Ti4WNbSi2C8 (Pm)
functional: DFT-r2SCAN
V/N: 12.5 Å3/atom

iron distannide (I4/mcm), -2.4% biaxial strain in the (001) plane
functional: SCAN+rVV10
remark: doubtful
V/N: 18.1 Å3/atom
experimental value: unstrained FeSn2 (I4/mcm): volume = 18.92 Å³/atom (295 K, diffraction)

MoTiCN (P4/mmm)
functional: DFT-PBEsol
remark: without LO-TO splitting
top zone-centre optical mode: 580 cm⁻¹

Cu3Sr2O5 (Cmmm), +1.6% uniaxial strain along [100]
functional: SevenNet-0 (machine-learned potential)
V/N: 13.6 Å3/atom

ditungsten nitride (P-31m)
functional: DFT-r2SCAN
density of states N(E) averaged over approximately EF ± 0.2 eV: 0.521 states/eV per atom
isotropic shear modulus μ (Hill approximation): 130.3 GPa
Young's modulus E in the Hill approximation: 347.9 GPa
c11: 504.3 GPa
c12: 210.5 GPa
c13: 325.0 GPa
experimental value: W2N (fcc, Fm-3m): Young's modulus = 388 GPa (N-deficient film, residual compressive stress 1.78 GPa)

SnHfS2Te2 (Imma), -1.2% biaxial strain in the (001) plane
functional: PET-MAD-S 1.6 (machine-learned potential)
V/N: 27.2 Å3/atom

LaGaO3 (Imma)
functional: DFT-r2SCAN
calculated E_gap: 4.15 eV
experimental value: LaGaO3 (Pnma): band gap = 4.4 eV

In3Ga2As3Sb2 (I-4m2), -0.8% uniaxial strain along [100]
functional: DFT-PBEsol
V/N: 28.3 Å3/atom

Ag2BaSiSe2Te2 (Fmm2)
functional: DFT-HSE06
calculated minimum direct band gap: 1.466 eV

In2Ga2BaO7 (R32)
functional: N12
me*: 0.48 m_e

Pb4GeSe4Te (R3m)
functional: LAK
remark: doubtful
direction-averaged hole mass mh (harmonic mean): 0.126 m_e

C3H6N8 (P-1)
functional: HSE06+BSE
ground-state direct-exciton binding energy: 1.129 eV
energy of the first bright exciton: 4.174 eV
RI at 589 nm (incl. excitons): 1.920